When TiSnS2Se2 (space group #8) (-0.8% uniaxial strain parallel to [010]) is calculated with r²SCAN+D3(BJ), the lattice constant a is 13.63 Å, the b-axis length is 3.557 Å, the unit-cell parameter c is 6.429 Å, the ρ_calc is 4.691 g/cm3, the nearest-neighbor distance averaged over all atoms is 2.508 Å and the d_min(Sn–first shell) is 2.562 Å.
We ran DFT-HSE06 on Cs3KRb2O6 (space group #44) (biaxial ε∥ = +2.4%, (001) plane) and found that its lattice constant a is 6.453 Å, its b-axis length is 13.03 Å, its unit-cell parameter c is 7.223 Å, its ρ_calc is 3.855 g/cm3, its nearest-neighbor distance averaged over all atoms is 2.183 Å and its d_min(Rb–first shell) is 2.834 Å.
We ran DFT-r2SCAN on ordered InZrSe1.5S1.5 (space group #6) (biaxial ε∥ = +2%, (001) plane) and found that its lattice constant a is 6.761 Å, its b-axis length is 6.548 Å, its unit-cell parameter c is 6.678 Å, its ρ_calc is 4.847 g/cm3, its nearest-neighbor distance averaged over all atoms is 2.673 Å and its d_min(Se–first shell) is 2.768 Å.
We ran HSE06+D3 on C10H8N2S2 (space group #14) (external pressure of 4.5 GPa) and found that its lattice constant a is 7.987 Å, its b-axis length is 6.163 Å, its unit-cell parameter c is 8.715 Å, its ρ_calc is 1.872 g/cm3, its nearest-neighbor distance averaged over all atoms is 1.232 Å and its d_min(S–first shell) is 1.710 Å.
When CaBe2Ge2-type UCo2P2 is calculated with DFT-PBEsol, the lattice constant a is 3.886 Å, the ρ_calc is 10.40 g/cm3 and the nearest-neighbor distance averaged over all atoms is 2.360 Å.
When Ta8Nb2Pd (space group C2/m) (-0.8% uniaxial strain along [010]) is calculated with DFT-r2SCAN, the lattice constant a is 16.71 Å, the b-axis length is 3.291 Å, the unit-cell parameter c is 7.335 Å, the ρ_calc is 14.84 g/cm3, the nearest-neighbor distance averaged over all atoms is 2.835 Å and the d_min(Nb–first shell) is 2.833 Å.
We ran DFT-r2SCAN on ScRuZn5 (space group #123) (biaxial ε∥ = -1.2%, (001) plane) and found that its lattice constant a is 4.287 Å, its unit-cell parameter c is 6.273 Å, its ρ_calc is 6.812 g/cm3, its nearest-neighbor distance averaged over all atoms is 2.599 Å, its d_min(Sc–first shell) is 2.818 Å and its largest Sc–ligand distance in the first coordination shell is 3.136 Å.
We ran DFT-r2SCAN on WPd7 (space group #139) (external pressure of 1.5 GPa) and found that its lattice constant a is 3.923 Å, its unit-cell parameter c is 15.46 Å, its ρ_calc is 12.97 g/cm3, its nearest-neighbor distance averaged over all atoms is 2.717 Å, its d_min(Pd–first shell) is 2.698 Å and its largest Pd–ligand distance in the first coordination shell is 2.833 Å.
We ran DFT-r2SCAN on ScCo2C (space group P6222) and found that its lattice constant a is 4.706 Å, its unit-cell parameter c is 7.046 Å, its ρ_calc is 6.444 g/cm3, its nearest-neighbor distance averaged over all atoms is 2.051 Å, its d_min(C–first shell) is 1.858 Å and its largest C–ligand distance in the first coordination shell is 1.858 Å.
When C15 PuAl2 is calculated with DFT-PBEsol (remark: not the ground state), the lattice constant a is 7.721 Å, the ρ_calc is 8.601 g/cm3 and the nearest-neighbor distance averaged over all atoms is 2.887 Å. Experimentally, it has a = 7.838 Å (X-ray diffraction) and a density of 8.06 g/cm³ (Cu2Mg type, X-ray).
When UCo2Ge2 (space group #139) (biaxial ε∥ = +2.4%, (001) plane) is calculated with DFT-PBEsol, the lattice constant a is 4.061 Å, the nearest-neighbor distance averaged over all atoms is 2.474 Å and the d_min(Ge–first shell) is 2.318 Å. Experiment gives unstrained UCo2Ge2 (I4/mmm) a = 4.008, c = 9.842 Å (diffraction).
When CoNiGe2Si2 (space group R3m) is calculated with DFT-r2SCAN, the lattice constant a is 3.865 Å, the unit-cell parameter c is 19.12 Å, the ρ_calc is 6.426 g/cm3, the nearest-neighbor distance averaged over all atoms is 2.314 Å, the d_min(Si–first shell) is 2.250 Å and the largest Si–ligand distance in the first coordination shell is 2.374 Å.
When Fe3Co2Al3 (space group #160) (external pressure of 12 GPa) is calculated with DFT-PBEsol, the lattice constant a is 3.905 Å, the unit-cell parameter c is 19.19 Å, the ρ_calc is 7.204 g/cm3, the nearest-neighbor distance averaged over all atoms is 2.369 Å, the d_min(Al–first shell) is 2.359 Å and the largest Al–ligand distance in the first coordination shell is 2.765 Å.
We ran DFT-r2SCAN on ordered In0.5Al3.5NP3 (space group #25) (-1.2% uniaxial strain parallel to [010]) and found that its lattice constant a is 3.708 Å, its b-axis length is 7.367 Å, its unit-cell parameter c is 10.53 Å, its ρ_calc is 2.988 g/cm3, its nearest-neighbor distance averaged over all atoms is 2.167 Å and its d_min(Al–first shell) is 1.975 Å.
We ran DFT-r2SCAN on Ta3CrAl2C2 (space group #156) (biaxial ε∥ = +2%, (0001) plane) and found that its lattice constant a is 3.097 Å, its unit-cell parameter c is 13.31 Å, its ρ_calc is 10.11 g/cm3, its nearest-neighbor distance averaged over all atoms is 2.282 Å, its d_min(Cr–first shell) is 2.013 Å and its largest Cr–ligand distance in the first coordination shell is 2.013 Å.
We ran DFT-HSE06 on BaAl4O7 (space group #15) (+3.6% uniaxial strain parallel to [001]) and found that its lattice constant a is 13.16 Å, its b-axis length is 9.176 Å, its unit-cell parameter c is 5.820 Å, its ρ_calc is 3.510 g/cm3, its nearest-neighbor distance averaged over all atoms is 1.824 Å and its d_min(Al–first shell) is 1.722 Å.